Calculated properties

At the PET-OMAD-S (machine-learned potential) level, cubic Cu₄Zn₄AsP₃ (P4̄3m) (-1.5% isotropic strain within the (001) plane) shows an E(ε) − E(0) of 1.405 meV per atom and an average in-plane stress (tensile positive) of -1.007 GPa.

According to PET-OMat-S (machine-learned potential), monoclinic InGaAl₂N₄ (Pm) (+2% isotropic strain within the (001) plane) has an average volume per atom of 12.5 Å³ per atom.

According to rev-vdW-DF2, MoGe (P213) has a calculated energy band gap of 0.00 eV.

According to PBE+D3(BJ), trigonal ordered MoS₀.₂₅Se₁.₇₅ (P3m1) (under biaxial strain of -3.6% in the (0001) plane, other dimensions fixed) has a mean nearest-neighbour distance of 2.484 Å, a shortest center-to-vertex distance in the Se coordination polyhedron of 2.502 Å and a distance from selenium to the furthest atom in its first coordination sphere of 2.510 Å.

According to PET-OMAD-S+D3(BJ) (machine-learned potential), orthorhombic Sc₂InN₃ (Immm) (-2% axial strain in the [010] direction) has an E(ε) − E(0) of 4.633 meV per atom and a stress along the uniaxial loading direction (positive for tension) of -6.713 GPa.

According to PBE, LuScIn2N4 (Cm) has an average volume per atom of 12.9 Å³ per atom.

According to LDA, monoclinic RhCo₂ (C2/m) (-1% axial strain in the [010] direction) has a magnetic moment per atom of 1.02 μ_B/atom.

According to PBEsol, alpha-quartz SiO₂ (P3₂21) has an average volume per atom of 12.8 Å³ per atom. When it is measured, the volume is 12.55 Å³/atom (diffraction).

At the HSE06 level, rutile MgF₂ (P4₂/mnm) shows a calculated smallest direct gap of 9.155 eV. When it is measured, the band gap is 12.4 eV (reflectance).

At the PBEsol level, orthorhombic Si₃GeSn₂ (Imm2) (-0.8% axial strain in the [001] direction) shows an average volume per atom of 24.7 Å³ per atom.

According to PBE+D3(BJ), trigonal ZrSnS₃Se (P3m1) has a reciprocal of the direction-averaged inverse hole effective mass of 0.310 mₑ.

According to LDA, orthorhombic Rb₂NiTe₂ (Immm) (remark: without LO-TO splitting) has a highest-frequency Γ mode without LO–TO splitting of 254 cm-1.